First-principles data

crystal	symmetry	case	theory	remark	result	measured
Ca2TiTaO6	P4/mmm	-	DFT-PBEsol	-	heat of formation -3.1 eV atom⁻¹	-
AlNi	P-6m2	on the lattice of NiPt	DFT-PBEsol	-	N(E) within ~0.2 eV of EF 0.506 states/eV per atom; mean Fermi speed 4.811 10⁵ m/s; maximum local spin moment 0.000 μ_B	-
hexagonal CdS	-	-	DFT-PBE	-	CBM effective mass 0.12 mₑ	electron mass 0.208 m_e (wurtzite)
Co8Ge5Si3	R3	+6.75% shear strain between [0001] and [1-100]	RPBE	-	calculated band gap 0.0 eV	-
Al7Cu2Ru5	P4/mmm	-	DFT-r2SCAN	-	heat of formation -0.6 eV atom⁻¹	-
GeSi4	C2/m	+2% uniaxial strain along [010]	GFN1-xTB (tight binding)	-	CBM effective mass 0.40 mₑ	-
FeRbTe2	C2/c	-	DFT-HSE06	-	calculated band gap 1.4 eV	-
VHfSSe3	Pm	-	PBE+D3(BJ)	-	calculated density 6.610 g/cm^3; nearest-neighbor distance averaged over all atoms 2.484 angstrom; unit-cell parameter a 5.881 angstrom; cell parameter along the b axis 3.499 angstrom; c 6.085 angstrom; β (conventional cell) 90.07 degrees	-
SnHfO4	Cmmm	-0.8% biaxial strain in the (100) plane	DFT (LDA)	-	CBM effective mass 0.37 mₑ	-
ZnGaScO4	Imma	-	SevenNet-0 (machine-learned potential)	without LO-TO splitting	highest Γ-point phonon frequency 629 cm^-1	-
Sr2TiSnO6	P4/mmm	P4/mmm order with 33% unlike pairs	r2SCAN0	doubtful: it includes the strain energy of another functional's geometry	relative energy E_rel (reference: Fm-3m ordering) 10.22 meV/atom	-
ScYN2	P4/mmm	+0.8% uniaxial strain along [110]	PET-MAD-S 1.6 (machine-learned potential)	-	cell volume per atom 13 Å³ per atom	-
CuCo	P3m1	+1.5% biaxial strain in the (0001) plane, other dimensions held	WC	-	N(E) within ~0.2 eV of EF 0.723 states/eV per atom; spin polarisation near the Fermi level -53.27 %; maximum local spin moment 1.676 μ_B	-
γ-Si3N4	Fd-3m	-	DFT-PBEsol	without LO-TO splitting	highest Γ-point phonon frequency 953 cm^-1	Si3N4 (P63/m): highest zone-centre phonon 1047 cm⁻¹ (Raman)
Al2PAs	R3m	+0.5% biaxial strain in the (0001) plane	DFT-PBEsol	-	unit-cell parameter a 3.961 angstrom; c 19.26 angstrom; calculated density 3.042 g/cm^3; nearest-neighbor distance averaged over all atoms 2.397 angstrom; minimum first-shell coordination distance d_min of As 2.440 angstrom; maximum first-shell As–neighbour separation r_max 2.457 angstrom	-
Al4As3P	P-43m	-	PBE+D3(BJ)	-	CBM effective mass 0.37 mₑ	-
orthorhombic TiBaO3	-	+3.6% biaxial strain in the (001) plane, other dimensions held	DFT-r2SCAN	-	calculated band gap 2.6 eV	unstrained TiBaO3 (P4mm): band gap 3.1 eV (bulk)
stannite SnHgCu2Se4	-	-	DFT-HSE06	-	calculated band gap 0.3 eV	band gap 0.17 eV (tetragonal)
Hg2SeTe	P3m1	-	SevenNet-0 (machine-learned potential)	without LO-TO splitting	highest Γ-point phonon frequency 144 cm^-1	-
AsSI	Pnma	-2% biaxial strain in the (001) plane	PET-OMat-S+D3(BJ) (machine-learned potential)	-	cell volume per atom 26 Å³ per atom	-
SnInAg2	P4/mmm	-	revPBE	-	N(E) within ~0.2 eV of EF 0.325 states/eV per atom; mean Fermi speed 11.62 10⁵ m/s	-
BeGeP2	I-42d	-1.5% uniaxial strain along [001]	RPBE	-	E_strained − E_unstrained 1.608 meV/atom; uniaxial stress σ (positive in tension) -1.828 GPa	-
LuNbS4	I-4m2	-	DFT-PBEsol	-	N(E) within ~0.2 eV of EF 0.140 states/eV per atom	-
Pb3AgLa5	P6_3/mcm	-	PBE+D3(BJ)	-	N(E) within ~0.4 eV of EF 0.961 states/eV per atom	-